V3PdCu (space group P4/nmm)
functional: r2SCAN meta-GGA
net spin moment: 0.00 Bohr magnetons per atom

triclinic Hg2OBr2 (space group P-1, triclinic)
functional: HSE06 hybrid DFT
theoretical minimum direct energy gap: 3.39 eV
theoretical E_gap with SO coupling: 3.25 eV
calculated density: 6.09 g/cc
decomposition energy (negative if stable): 15 meV atom⁻¹

orthorhombic Sc-Fe-Al compound ScFeAl (space group Amm2, orthorhombic)
functional: r2SCAN meta-GGA
calculated density: 4.36 g/cc
decomposition energy (negative if stable): 1 meV atom⁻¹
crystal binding energy relative to isolated atoms: 4.46 eV atom⁻¹
total DOS at the Fermi energy: 0.40 per eV per atom

monoclinic double perovskite Sr2NiTeO6
functional: HSE06 hybrid DFT
theoretical E_gap: 3.98 eV
lab value: band gap 3.97 eV (powder, diffuse reflectance)

tetragonal magnesium gallium germanide (Mg2Ga4Ge) (space group I4/mmm, tetragonal)
functional: r2SCAN+rVV10
bulk modulus B: 64 GPa

orthorhombic manganese cobalt boride (Mn2CoB2) (space group Cmmm, orthorhombic), (041) face
functional: r2SCAN meta-GGA
γ_surf: 2.63 J m-2

1T-HfTe2 (space group P-3m1, trigonal)
functional: optB88-vdW
average volume per atom: 30.9 Å3/atom

(11-23) LiNbO3-type ZnSnO3 surface
functional: r2SCAN meta-GGA
remark: may be polar
γ_surf: 1.73 J m-2